First-principles data

Compound, Space group, Case, Functional, Volume [Å³/atom], lab value
HfTi2NbO8, Imm2, -, DFT-PBEsol, 11, -
lonsdaleite (C), P63/mmc, -, r2SCAN+rVV10, 6, volume 5.56 Å³/atom (diffraction)
titanium orthosilicate (TiSiO4), Cmmm, -, DFT-PBE, 9, -
HfTi3O8, Cm, +3.6% biaxial strain in the (001) plane, MACE-MPA-0 (machine-learned potential), 13, -